Task: estimate the AM05 result for LaSb2O4I in P4/mmm.
Answer: ΔE_f -1.89 eV per atom

Task: estimate the r2SCAN+D3(BJ) result for Cs5CuSb2 (cesium copper antimonide) in R-3m, No. 166.
Answer: ΔE_f -0.49 eV per atom

As measured, TiNi2Sn (Fm-3m) has a formation enthalpy of -187 kJ/mol (298 K, direct reaction calorimetry).
Task: estimate the DFT-LDA result for TiNi2Sn in Fm-3m.
Answer: ΔE_f -0.51 eV per atom

Task: estimate the DFT (PBEsol) result for the Li-La-Pt-Sn compound LiLaPtSn in F-43m, No. 216.
Answer: ΔE_f -0.85 eV per atom

Task: estimate the hybrid DFT (HSE06) result for HfWO4 (hafnium tungsten oxide) in I4_1md, No. 109.
Answer: ΔE_f -2.56 eV per atom

Q: What does hybrid DFT (HSE06) give for Cu2HgTiSe4 (copper mercury titanium selenide) in I-42m, No. 121?
A: The ΔE_f is -0.62 eV per atom.

Task: estimate the rSCAN result for Cd2O4Si in C2/m, No. 12 (remark: doubtful: it includes the strain energy of another functional's geometry).
Answer: ΔE_f -1.80 eV per atom

Q: What does r2SCAN+D3(BJ) give for BiGaO3 (bismuth gallium oxide) in R-3, No. 148?
A: The ΔE_f is -1.66 eV per atom.

Task: estimate the optB88-vdW result for ordered Cs0.2Rb0.8I0.8Cl0.2 in Immm, No. 71 (remark: doubtful: it includes the strain energy of another functional's geometry).
Answer: ΔE_f -1.91 eV per atom

Q: What does RPA@r2SCAN give for ZrV3C4 (zirconium vanadium carbide) in Pm-3m, No. 221 (remark: doubtful: it includes the strain energy of another functional's geometry)?
A: The ΔE_f is -0.44 eV per atom.

Task: estimate the PET-MAD-S 1.6 (machine-learned potential) result for the Ir-Cu-Al compound IrCu2Al3 in P-3m1, No. 164.
Answer: ΔE_f -0.54 eV per atom

Q: What does hybrid DFT (HSE06) give for Au3AlGa2O6 (gold aluminum gallium oxide) in C2/m, No. 12?
A: The ΔE_f is -1.43 eV per atom.

Task: estimate the SCAN result for LaTaO4 (lanthanum tantalum oxide) in I4_1/amd, No. 141 (remark: doubtful: it includes the strain energy of another functional's geometry).
Answer: ΔE_f -3.49 eV per atom

Experimentally, In2O3 (Ia-3) has a formation enthalpy of -930.9 kJ/mol (298 K).
Q: What does DFT-LDA give for In2O3 (indium oxide) in C2/m, No. 12 (remark: doubtful: it includes the strain energy of another functional's geometry)?
A: The ΔE_f is -1.86 eV per atom.

Q: What does SCAN+rVV10 give for KNaCdSe2 (potassium sodium cadmium selenide) in I-4m2, No. 119?
A: The ΔE_f is -1.05 eV per atom.

In the lab, Pt3Al (P4/mbm) shows a formation enthalpy of -280 kJ/mol (quoted from the de Boer 1988 and Pretorius 1991 compilations).
Task: estimate the hybrid DFT (HSE06) result for the Pt-Al compound Pt3Al in I4/mcm, No. 140.
Answer: ΔE_f -0.85 eV per atom